r2SCAN+rVV10 gives niobium phosphide (space group Fm-3m, No. 225) a heat of formation of -0.7 eV atom⁻¹.
r2SCAN gives RbInO2 (rubidium indium oxide) (space group R-3m, No. 166) a heat of formation of -1.7 eV atom⁻¹.
HSE06+D3 predicts that LuOAt (space group P4/nmm) has a heat of formation of -2.7 eV atom⁻¹.
r2SCAN gives ScRe2SiC (space group Cmcm, No. 63) a heat of formation of -0.4 eV atom⁻¹.
r2SCAN gives sodium orthoantimonate (space group P2/c, No. 13) a heat of formation of -1.8 eV atom⁻¹. Experiment gives Na3SbO4 (phase not stated) a formation enthalpy of -352 kcal/mol, or -1.91 eV/atom (298 K).
r2SCAN+rVV10 gives RbKCuP (rubidium potassium copper phosphide) (space group Pbcm, No. 57) a heat of formation of -0.4 eV atom⁻¹.
r2SCAN predicts that lutetium oxychloride (space group P4/nmm, No. 129) has a heat of formation of -3.3 eV atom⁻¹. Measurements on LuOCl (R-3m) find a formation enthalpy of -976.9 kJ/mol (powder, average of published experimental values).
r2SCAN gives half-Heusler HoAuPb a heat of formation of -0.8 eV atom⁻¹.
r2SCAN+rVV10 predicts that Ba3Se2F2 (space group R-3m, No. 166) has a heat of formation of -3.1 eV atom⁻¹.
r2SCAN predicts that ScOF (space group Fddd) has a heat of formation of -4.0 eV atom⁻¹.
r2SCAN predicts that SrAcH5 (space group I41md) has a heat of formation of -0.7 eV atom⁻¹.
r2SCAN predicts that Pt6In2Sn2B (space group R-3m) has a heat of formation of -0.4 eV atom⁻¹.
PBEsol predicts that Zr3Cu2As2Te2 (space group R-3m, No. 166) has a heat of formation of -0.7 eV atom⁻¹.
r2SCAN predicts that GdRu2P2 (space group I4/mmm) has a heat of formation of -1.1 eV atom⁻¹.
r2SCAN gives phenacite-type lithium tungstate a heat of formation of -2.4 eV atom⁻¹. Experiment gives it a formation enthalpy of -1603 kJ/mol.
r2SCAN gives PdAsP (space group Cc, No. 9) a heat of formation of -0.4 eV atom⁻¹.
r2SCAN predicts that samaria (space group Cmc2_1, No. 36) has a heat of formation of -3.7 eV atom⁻¹. In experiments on Sm2O3 (phase not stated), the formation enthalpy is -1833 kJ/mol (298 K).
r2SCAN gives Hf2ZrBe4H (hafnium zirconium beryllium hydride) (space group Imm2, No. 44) a heat of formation of -0.2 eV atom⁻¹.
r2SCAN predicts that the Gd-Cu compound GdCu (space group Cmcm, No. 63) has a heat of formation of -0.2 eV atom⁻¹.
PBE predicts that LaN2 (lanthanum nitride) (space group I4/mmm, No. 139) (spin-restricted) has a heat of formation of -0.8 eV atom⁻¹.
r2SCAN gives the Li-Ac-Ru compound LiAc2Ru (space group Fm-3m, No. 225) a heat of formation of 0.0 eV atom⁻¹.
r2SCAN+rVV10 gives the V-W compound VW (space group Cmmm, No. 65) a heat of formation of -0.1 eV atom⁻¹.
r2SCAN gives Li2ZnIn2O5 (lithium zinc indium oxide) (space group Cm, No. 8) a heat of formation of -1.9 eV atom⁻¹.
r2SCAN predicts that ThURhPt3 (space group P-4m2) has a heat of formation of -1.1 eV atom⁻¹.